Computed values

Hf4CN3 (C2/c, no. 15) was studied in r2SCAN meta-GGA, where its volume equals 11.7 Å³/atom.

Ni3AuSn2 (P63/mmc) (+0.75% biaxial strain in the (0001) plane) was studied in DFT (PBEsol), where its volume equals 16.4 Å³/atom.

Within r2SCAN meta-GGA, Cr7Pt (I4/mmm, no. 139) (remark: doubtful) is found to have a volume of 13.7 Å³/atom.

Within DFT (PBEsol), Fe5In (Cmmm, no. 65) is found to have a volume of 12.5 Å³/atom.

Within CHGNet 0.3.0+D3(BJ) (machine-learned potential), CsKIn2F6 (R3, no. 146) (+2.4% biaxial strain in the (10-10) plane) is found to have a volume of 20.0 Å³/atom.

Within DFT-LDA, MgLuCu2 (Fm-3m, no. 225) is found to have a volume of 16.1 Å³/atom.

Within r2SCAN meta-GGA, MgZn3S2Se2 (Pmm2) is found to have a volume of 21.9 Å³/atom.

Within HSE06 hybrid DFT, Na3Ba3P2Bi (P-62m, no. 189) (at 3 GPa) is found to have a volume of 28.4 Å³/atom.

CuAgPtNiAl4 (Pmmm) was studied in PET-OMat-S (machine-learned potential), where its volume equals 14.0 Å³/atom.

Within DFT (PBEsol), AlMo (C2/m, no. 12) is found to have a volume of 15.0 Å³/atom.

PoBiBr (P3m1) was studied in PET-MAD-S 1.6+D3(BJ) (machine-learned potential), where its volume equals 35.3 Å³/atom.

α-AgGaO2 (+2.25% biaxial strain in the (0001) plane) was studied in HSE06 hybrid DFT, where its volume equals 12.5 Å³/atom. Experimentally, unstrained AgGaO2 (Pna21) has a volume of 13.59 Å³/atom (293 K, diffraction).

Within optPBE-vdW, Mn3FeZn2Al2 (Fmmm) is found to have a volume of 13.2 Å³/atom.

GeSi2 (P-3m1) (+2.4% biaxial strain in the (0001) plane) was studied in GFN1-xTB (tight binding), where its volume equals 23.5 Å³/atom.

Within rVV10, C42H24N16O2 (P-1, no. 2) is found to have a volume of 10.6 Å³/atom. Measurements on C42H24N16O2 (P-1) find a volume of 10.69 Å³/atom (200 K, diffraction).

Within r2SCAN meta-GGA, VCo2Ge (Fm-3m, no. 225) is found to have a volume of 11.7 Å³/atom.